La4Pd3Te (P6_3/mmc)
functional: HSE
calculated VBM–CBM gap: 0.00 eV

Sr2La2Cr3MoO12 (C2/m)
functional: r²SCAN
calculated VBM–CBM gap: 0.10 eV

wolframite-type MgMoO4 (P2/c)
functional: HSE
calculated VBM–CBM gap: 3.94 eV
experiment: MgMoO4 (C2/m): optical gap 4.97 eV (the energy at which the edge's Urbach tails converge, from 100 to 500 K, by optical absorption, on a single crystal)

BiCdO2Br (I4mm)
functional: r2SCAN+D4
calculated VBM–CBM gap: 1.87 eV
experiment: BiCdO2Br (alloy, I4/mmm): band gap 2.76 eV (nanostructure, diffuse reflectance)

β-Y2Si2O7
functional: DD-r2SCANH with spin-orbit coupling
calculated VBM–CBM gap: 8.32 eV

MgCr2V2S8 (Imm2)
functional: HSE
calculated VBM–CBM gap: 1.54 eV

Al8SbAs7 (F-43m)
functional: HSE
calculated VBM–CBM gap: 1.65 eV

Cd2SiO5 (Imm2)
functional: r²SCAN
calculated VBM–CBM gap: 1.67 eV